DFT results

Au₂Mo₄Ca (Amm2) by r2SCAN => mass per unit volume 10.55 g/cm³, formation energy with respect to competing phases 309 meV/atom, cohesive energy (E_coh) 4.51 eV per atom, total DOS at the Fermi energy 0.57 per eV per atom
RuCaGe₂ (Cmcm), non-spin-polarized by r2SCAN => ΔE_f -0.5 eV per atom
PO2 (Cm) by r2SCAN+rVV10 => ΔE_f -2.0 eV per atom
Sn₄Fe₈NbTa₂Ti (P4/mmm), double counting: fixed, bands: r2scan, kelvin: 600 by r2SCAN+DMFT at 600 K with a fixed double counting, paramagnetic => paramagnetic DMFT band gap 0.0 eV, largest long-time local moment (z component, paramagnetic DMFT) 0.71 μ_B, largest DMFT instantaneous local moment m_inst along the spin quantisation axis 1.79 μ_B
cuprostibite (dicopper antimonide) by r2SCAN => calculated band gap 0.0 eV [expt.: band gap = 0 eV (a metal, no gap)]
Sc₂CaSi₂ (P4/mbm) by r2SCAN => ΔE_f -0.6 eV per atom
AcInTeSe (I-4m2) by rev-vdW-DF2 => mass per unit volume 6.40 g/cm³, formation energy with respect to competing phases 143 meV/atom
Fe₃Nb₂Ge (P6₃/mmc) by r2SCAN+rVV10 => maximum on-site magnetic moment 2.40 μ_B, μ_0M_s 0.00 T, magnitude of the spin polarisation of the Fermi-level density of states 0.00 %, energy change from FM to the most stable non-FM ordering -22 meV per magnetic atom
ScAsS₃ (Pnma), non-spin-polarized by r2SCAN+rVV10 => mass per unit volume 3.23 g/cm³, cohesive energy (E_coh) 4.45 eV per atom
ZnHf2O5 (Pca21) by r2SCAN => ΔE_f -3.2 eV per atom
Ru₂Mn (Cmcm) by r2SCAN => ΔE_f 0.0 eV per atom
VNiO₃ (Cc) by r2SCAN+U => mass per unit volume 5.36 g/cm³, formation energy with respect to competing phases 46 meV/atom
AuReTa₆ (110) surface (Pm-3) by r2SCAN => surface energy per unit area 3.1 J/m2
La2AlO4 (I4/mmm) by r2SCAN => modulus of rigidity 93.1 GPa, elastic modulus 238 GPa
Sc2Mn3Ni (R-3m), (21-31) surface by r2SCAN => surface energy per unit area 1.7 J/m2
VCrCoCaSe₆ (P-1) by r2SCAN (remark: the magnetic order is undecided) => maximum on-site magnetic moment 2.83 μ_B, μ_0M_s 0.25 T, magnitude of the spin polarisation of the Fermi-level density of states 90 %